DFT results

According to DFT (r2SCAN), orthorhombic rhodium germanide in Pnma (+2.4% uniaxial strain along [100]) has a mean atomic volume of 15.2 A^3/atom. As measured, unstrained RhGe (Pnma) has a volume of 15.01 Å³/atom (diffraction).
According to DFT (LDA), SnGeSi in C2/m (+1% biaxial strain in the (001) plane) has a mean atomic volume of 24.6 A^3/atom.
According to DFT-PBEsol, monoclinic C9Si7 in Pm has a mean atomic volume of 10.0 A^3/atom.
According to DFT-PBE, In2GaAlS6 in P-6m2 has a mean atomic volume of 21.5 A^3/atom.
According to DFT (LDA), trigonal ordered Zr0.5Ti0.5S2 in P-3m1 (-2.4% biaxial strain in the (0001) plane) has a mean atomic volume of 18.3 A^3/atom.
At the DFT-PBE level, AuCl in P63/mmc shows a mean atomic volume of 30.8 A^3/atom.
According to SevenNet-l3i5 (machine-learned potential), orthorhombic ordered Ba0.5Sr0.5Hf0.5Zr0.5O3 in Pmmm has a mean atomic volume of 14.8 A^3/atom.
According to MACE-MPA-0 (machine-learned potential), orthorhombic perovskite BTO (+3.6% biaxial strain in the (001) plane) has a mean atomic volume of 14.3 A^3/atom. Experiment gives unstrained BaTiO3 (Amm2) a volume of 12.85 Å³/atom (diffraction).
According to DFT (r2SCAN), rhombohedral Cs2CdSeSO6 in R-3m (R-3m order with 0% unlike pairs) has a mean atomic volume of 18.3 A^3/atom.
At the SevenNet-l3i5+D3(BJ) (machine-learned potential) level, tetragonal magnesium indium telluride in I-4 shows a mean atomic volume of 34.4 A^3/atom.
According to DFT-PBEsol, orthorhombic Ga2BP3 in Imm2 has a mean atomic volume of 16.9 A^3/atom.
At the DFT-PBE level, orthorhombic nickel monosilicide in Pmmn (+2.4% biaxial strain in the (001) plane) shows a mean atomic volume of 12.1 A^3/atom. Experiment gives unstrained NiSi (Pnma) a volume of 12.10 Å³/atom (diffraction).